Calculated properties

[r2SCAN] Ca2Y6BiSe7 (space group Fm-3m): avg. imaginary dielectric constant from band-to-band transitions (800–2500 nm) = 19.7, volume-normalized absorption cross-section of a small spherical particle in water, averaged over λ = 700–1350 nm = 17.9 μm² per μm³, volume-normalized absorption cross-section of a small spherical particle in water, averaged over λ = 400–700 nm = 18.8 μm² per μm³
[r²SCAN+U] WO3 (space group P6_3), (21-30) surface plane: γ_surf = 0.83 J/m2
[r²SCAN+U with independent particles and r²SCAN+U's gap] CuScO3 (space group R3c): polarization anisotropy of the absorption onset = 0.00 eV, electronic contribution to the relative permittivity at the independent-particle level = 10.41, linear absorption coefficient at a wavelength of 589 nm = 38.31 per μm, photovoltaic efficiency limit for an absorber thickness of 30 nm = 24.2 %
[r2SCAN] CrTaO4 (space group P2/c): bulk modulus K = 225 GPa [expt.: CrTaO4 (alloy, P42/mnm): bulk modulus = 181 GPa]
[HSE06] LiBeTaO4 (space group Pnma): volume = 9.6 Å³/atom
[r2SCAN] Co3GeSi5 (space group Imm2): hyperbolic bandwidth = 0.00 eV, chroma C* = 12, perceptual lightness L* = 60, redness (a*) = 2, b* = -12, smallest eigenvalue of the plasma frequency tensor = 5.86 eV
[PBEsol] Rb6BaSnNb6O21 (space group R3): net magnetization = 0.00 μB per atom
[r²SCAN+rVV10] XeF2 (space group I4/mmm), (110) surface: γ_surf = 0.15 J/m2
[HSE06] MgO (space group Fm-3m): calculated bandgap energy = 6.54 eV [expt.: band gap = 7.77 eV (rocksalt, 300 K)]
[r²SCAN+U] FeF4 (space group C2/c), temperature: 300: Γ_4ph/Γ_total of heat-carrying phonons at 300 K (r2SCAN+U, BTE) = 23.4 %, r2SCAN+U BTE phonon MFP at 50% thermal conductivity accumulation at 300 K = 5.8 nm
[HSE06] La3InO6 (space group Cmc2_1): net magnetization = 0.00 μB per atom
[HSE06] wolframite-type ScNbO4, wavelength: 193: 193 nm refractive index calculated with the HSE06 hybrid functional = 2.81, Δn at 193 nm (HSE06 bands) = 0.444
[rev-vdW-DF2] Be2B3C2N7 (space group P1): volumetric mass density = 2.28 g cm⁻³, formation energy ΔE_cp relative to the most competing phases = 30 meV atom⁻¹
[r2SCAN] cubic double perovskite Sr2AlNbO6: energy released on reaction with ice = 0.03 eV per molecule, first-step mass uptake from ice = 48.4 %
[r²SCAN+rVV10] YAlSeS2 (space group Pnma): G = 34 GPa, E-modulus = 89 GPa
[r²SCAN+rVV10] Cs3In5Cl12 (space group Im-3m), (221) surface plane (remark: perhaps lowered by a distortion): γ_surf = 0.12 J/m2